{"compound": "orthorhombic strontium molybdate(VI)", "space_group": "Cmcm", "method": "r²SCAN", "shear modulus of elasticity [GPa]": 19.1, "E [GPa]": 50.6, "Poisson's ratio": 0.33, "calculated density [g/cm³]": 4.14, "bulk modulus under hydrostatic loading [GPa]": 48.3, "universal elastic anisotropy index": 6.4, "measured": "SrMoO4 (I41/a): shear modulus = 33.4 GPa (Hill average from single-crystal elastic constants, ultrasonic pulse), Young's modulus = 87 GPa, Poisson's ratio = 0.3, density = 4.662 g/cm³ (298 K), bulk modulus = 73 GPa (from elastic constants compiled in Landolt-Börnstein)"}
{"compound": "tetragonal BaMgP", "space_group": "P4/nmm", "method": "r2SCAN+rVV10", "shear modulus of elasticity [GPa]": 17.6, "E [GPa]": 44.5, "Poisson's ratio": 0.26, "calculated density [g/cm³]": 3.46, "bulk modulus under hydrostatic loading [GPa]": 30.3, "universal elastic anisotropy index": 1.7}
{"compound": "orthorhombic Ba4Pt3Cu", "space_group": "Pmm2", "method": "r²SCAN", "shear modulus of elasticity [GPa]": 16.8, "E [GPa]": 43.9, "Poisson's ratio": 0.31, "calculated density [g/cm³]": 8.23, "bulk modulus under hydrostatic loading [GPa]": 38.2, "universal elastic anisotropy index": 0.13}
{"compound": "rhombohedral ZnNiTe", "space_group": "R3m", "method": "r2SCAN+rVV10", "shear modulus of elasticity [GPa]": 20.6, "E [GPa]": 53.8, "Poisson's ratio": 0.31, "calculated density [g/cm³]": 7.18, "bulk modulus under hydrostatic loading [GPa]": 38.7, "universal elastic anisotropy index": 3.5}
{"compound": "monoclinic Ba2In3Bi2", "space_group": "C2/m", "method": "r2SCAN+rVV10", "shear modulus of elasticity [GPa]": 11.0, "E [GPa]": 29.4, "Poisson's ratio": 0.34, "calculated density [g/cm³]": 7.03, "bulk modulus under hydrostatic loading [GPa]": 30.1, "universal elastic anisotropy index": 6.6}
{"compound": "orthorhombic Hf2Al3", "space_group": "Fdd2", "method": "r²SCAN", "shear modulus of elasticity [GPa]": 74.9, "E [GPa]": 187, "Poisson's ratio": 0.25, "calculated density [g/cm³]": 8.10, "bulk modulus under hydrostatic loading [GPa]": 122, "universal elastic anisotropy index": 0.36, "measured": "density = 8.036 g/cm³ (X-ray)"}
{"compound": "orthorhombic Hf2Co2Sn", "space_group": "Cmmm", "method": "r²SCAN", "shear modulus of elasticity [GPa]": 63.0, "E [GPa]": 161, "Poisson's ratio": 0.27, "calculated density [g/cm³]": 11.4, "bulk modulus under hydrostatic loading [GPa]": 118, "universal elastic anisotropy index": 0.29}
{"compound": "tetragonal Y5GeAs4", "space_group": "I4/m", "method": "r²SCAN", "shear modulus of elasticity [GPa]": 44.9, "E [GPa]": 113, "Poisson's ratio": 0.26, "calculated density [g/cm³]": 5.47, "bulk modulus under hydrostatic loading [GPa]": 79.0, "universal elastic anisotropy index": 0.96}
{"compound": "orthorhombic BaSr2IrO5", "space_group": "Immm", "method": "r²SCAN", "shear modulus of elasticity [GPa]": 61.4, "E [GPa]": 158, "Poisson's ratio": 0.29, "calculated density [g/cm³]": 7.10, "bulk modulus under hydrostatic loading [GPa]": 122, "universal elastic anisotropy index": 1.1}
{"compound": "Ag6PdF12", "space_group": "R-3", "method": "r²SCAN", "shear modulus of elasticity [GPa]": 11.9, "E [GPa]": 33.7, "Poisson's ratio": 0.41, "calculated density [g/cm³]": 5.85, "bulk modulus under hydrostatic loading [GPa]": 65.1, "universal elastic anisotropy index": 0.29}
{"compound": "orthorhombic Ca2AlGe", "space_group": "Amm2", "method": "r²SCAN", "shear modulus of elasticity [GPa]": 35.4, "E [GPa]": 84.4, "Poisson's ratio": 0.19, "calculated density [g/cm³]": 2.83, "bulk modulus under hydrostatic loading [GPa]": 45.1, "universal elastic anisotropy index": 0.18}
{"compound": "HfNi6Ge4", "space_group": "P-6m2", "method": "r²SCAN", "shear modulus of elasticity [GPa]": 61.8, "E [GPa]": 166, "Poisson's ratio": 0.35, "calculated density [g/cm³]": 9.56, "bulk modulus under hydrostatic loading [GPa]": 181, "universal elastic anisotropy index": 0.21}
{"compound": "orthorhombic K2NaGaAs2", "space_group": "Ibam", "method": "r2SCAN+rVV10", "shear modulus of elasticity [GPa]": 15.9, "E [GPa]": 39.5, "Poisson's ratio": 0.25, "calculated density [g/cm³]": 3.32, "bulk modulus under hydrostatic loading [GPa]": 25.6, "universal elastic anisotropy index": 0.51, "measured": "density = 3.25 g/cm³ (X-ray density)"}
{"compound": "C12H17NO3S", "space_group": "P-1", "method": "r2SCAN+rVV10", "shear modulus of elasticity [GPa]": 6.5, "E [GPa]": 16.7, "Poisson's ratio": 0.28, "calculated density [g/cm³]": 1.41, "bulk modulus under hydrostatic loading [GPa]": 11.8, "universal elastic anisotropy index": 1.4}
{"compound": "tetragonal Y2ZrPd9", "space_group": "P4/mmm", "method": "r²SCAN", "shear modulus of elasticity [GPa]": 69.6, "E [GPa]": 181, "Poisson's ratio": 0.30, "calculated density [g/cm³]": 10.1, "bulk modulus under hydrostatic loading [GPa]": 151, "universal elastic anisotropy index": 0.20}
{"compound": "CoTa2F12", "space_group": "P-1", "method": "r2SCAN+U+rVV10", "shear modulus of elasticity [GPa]": 17.7, "E [GPa]": 42.9, "Poisson's ratio": 0.21, "calculated density [g/cm³]": 5.47, "bulk modulus under hydrostatic loading [GPa]": 24.0, "universal elastic anisotropy index": 0.52}
{"compound": "PdPt2Zn", "space_group": "Cmmm", "method": "r²SCAN", "shear modulus of elasticity [GPa]": 71.0, "E [GPa]": 192, "Poisson's ratio": 0.35, "calculated density [g/cm³]": 15.9, "bulk modulus under hydrostatic loading [GPa]": 216, "universal elastic anisotropy index": 0.60}
{"compound": "tetragonal AgIn3As2Se2", "space_group": "P-4m2", "method": "r2SCAN+rVV10", "shear modulus of elasticity [GPa]": 18.5, "E [GPa]": 50.0, "Poisson's ratio": 0.35, "calculated density [g/cm³]": 5.66, "bulk modulus under hydrostatic loading [GPa]": 56.0, "universal elastic anisotropy index": 0.64}
{"compound": "orthorhombic MnCo2", "space_group": "Cmcm", "method": "r²SCAN", "shear modulus of elasticity [GPa]": 110, "E [GPa]": 274, "Poisson's ratio": 0.24, "calculated density [g/cm³]": 8.17, "bulk modulus under hydrostatic loading [GPa]": 175, "universal elastic anisotropy index": 0.65}
{"compound": "monoclinic Ag5GaAl6", "space_group": "C2/m", "method": "r²SCAN", "shear modulus of elasticity [GPa]": 34.3, "E [GPa]": 92.0, "Poisson's ratio": 0.34, "calculated density [g/cm³]": 6.46, "bulk modulus under hydrostatic loading [GPa]": 95.1, "universal elastic anisotropy index": 0.89}
{"compound": "monoclinic Y2AuGa", "space_group": "P21/m", "method": "r²SCAN", "shear modulus of elasticity [GPa]": 40.2, "E [GPa]": 103, "Poisson's ratio": 0.28, "calculated density [g/cm³]": 7.71, "bulk modulus under hydrostatic loading [GPa]": 78.9, "universal elastic anisotropy index": 1.0}
{"compound": "Bi2MgSnO6", "space_group": "P21/c", "method": "r²SCAN", "shear modulus of elasticity [GPa]": 69.1, "E [GPa]": 179, "Poisson's ratio": 0.30, "calculated density [g/cm³]": 8.55, "bulk modulus under hydrostatic loading [GPa]": 146, "universal elastic anisotropy index": 0.19}
{"compound": "monoclinic Ca7Mg3", "space_group": "C2/m", "method": "r²SCAN", "shear modulus of elasticity [GPa]": 10.3, "E [GPa]": 26.5, "Poisson's ratio": 0.29, "calculated density [g/cm³]": 1.63, "bulk modulus under hydrostatic loading [GPa]": 21.1, "universal elastic anisotropy index": 1.3, "measured": "Ca7Mg3 (amorphous): density = 1.6 g/cm³"}
{"compound": "hexagonal Y3IrAl3SnSi", "space_group": "P-6", "method": "r²SCAN", "shear modulus of elasticity [GPa]": 69.5, "E [GPa]": 168, "Poisson's ratio": 0.21, "calculated density [g/cm³]": 6.18, "bulk modulus under hydrostatic loading [GPa]": 96.0, "universal elastic anisotropy index": 0.38}